First-principles data

HfSO5 in Pnma / SevenNet-l3i5 (machine-learned potential) / volume: 16.0 Å³/atom
WC-type TaC in P-6m2, at 3 GPa / PBE / volume: 11.5 Å³/atom; vs observed: TaC (Fm-3m) at ambient pressure: volume = 11.04 Å³/atom (diffraction)
Pt4GeSi3 in Pm, -1.2% uniaxial strain along [100] / PBE / density of states within about 0.2 eV of the Fermi level: 0.228 states/eV per atom / energy relative to the unstrained cell: 1.240 meV/atom / uniaxial stress, positive in tension: -2.063 GPa
Ca3SiS in P3m1 / WC / volume: 27.3 Å³/atom
In6Se5S, 2D sheet / PBE0@PBE (remark: doubtful) / electron affinity: 3.77 eV
ScSi2TaO8 in I-4m2, -0.75% biaxial strain in the (110) plane / PBEsol / mean electron mass: 1.56 m_e
chalcostibite-type CuSbSe2, +1.2% biaxial strain in the (010) plane / PBE / lattice constant a: 6.543 Å / lattice constant b: 4.018 Å / lattice constant c: 15.20 Å / density: 5.705 g/cm³ / mean distance to the nearest neighbour: 2.486 Å / shortest distance from Se to its first shell of neighbours: 2.428 Å
TiSe2, sheet, +1% biaxial strain in its plane / GFN1-xTB (tight binding) / energy relative to the unstrained cell: 0.785 meV/atom / mean in-plane stress, positive in tension: 0.394 N/m
hcp Cu in P63/mmc, -1.2% biaxial strain in the (11-20) plane / GFN1-xTB (tight binding) / energy relative to the unstrained cell: 0.836 meV/atom / mean in-plane stress, positive in tension: -1.056 GPa
Co6VTa in P-6m2, at 8 GPa / PBEsol / density of states within about 0.2 eV of the Fermi level: 0.884 states/eV per atom
W3Ta3N4 in P4mm, -0.5% uniaxial strain along [110] / r2SCAN / lattice constant a: 3.024 Å / lattice constant c: 12.75 Å / density: 16.38 g/cm³ / mean distance to the nearest neighbour: 2.180 Å / shortest distance from N to its first shell of neighbours: 2.161 Å / longest distance from N to its first shell of neighbours: 2.297 Å
HfSiC2 in R3m, +2.25% shear strain between [11-20] and [1-100] / HSE06@PBE / computed smallest direct gap: 2.114 eV
kappa-Al2O3 / MACE-MPA-0 (machine-learned potential) / volume: 9.3 Å³/atom; vs observed: volume = 8.97 Å³/atom (diffraction)
ZrHfO4 in Cmmm / PBEsol (remark: doubtful) / mean electron mass: 0.84 m_e
NiNaO2 in Cmcm, spins ferromagnetic / r2SCAN / spin polarisation near the Fermi level: 99.23 % / largest spin moment on one atom: 0.849 μB; vs observed: NiNaO2 (monoclinic Jahn-Teller distorted layered structure, C2/m): ordered moment = 1 μB (powder, for Ni, neutron diffraction)
HfTaSi in Pnma / PET-OMat-S (machine-learned potential) (remark: without LO-TO splitting) / top optical phonon: 390 cm-1
CdMgSe2 in R3m, -0.5% biaxial strain in the (10-10) plane / PET-MAD-S 1.6 (machine-learned potential) / volume: 27.4 Å³/atom
CrMoO6 in P4/mmm, on the lattice of WMoO6 / PBE / density of states within about 0.2 eV of the Fermi level: 0.542 states/eV per atom / spin polarisation near the Fermi level: -38.38 % / largest spin moment on one atom: 0.304 μB
HfZrTiN3 in I4mm / MACE-MPA-0 (machine-learned potential) / elastic constant C44: 105.9 GPa / Poisson's ratio (Hill average): 0.292 / longitudinal speed of sound in a polycrystal: 7.087 km/s / transverse speed of sound in a polycrystal: 3.844 km/s / elastic Debye temperature: 569.0 K
GaGd in Cmcm, +1% biaxial strain in the (001) plane / PBEsol / computed band gap: 0.00 eV
rocksalt GdN, at 12 GPa / PBE / net moment: 3.50 μB/atom; vs observed: GdN (Fm-3m) at ambient pressure: saturation moment per atom = 3.3 μB (0 K)
SC16 GaAs in Pa-3, +3% biaxial strain in the (111) plane, other dimensions held / MACE-MPA-0+D3(BJ) (machine-learned potential) / energy relative to the unstrained cell: 16.57 meV/atom / mean in-plane stress, positive in tension: 3.914 GPa
L12 FePd3, -1.2% biaxial strain in the (001) plane / PBE / volume: 14.6 Å³/atom
L11 PtCo / LDA / net moment: 1.03 μB/atom; vs observed: PtCo (CuAu type, P4/mmm): saturation moment per atom = 1 μB (0 K, ordered state)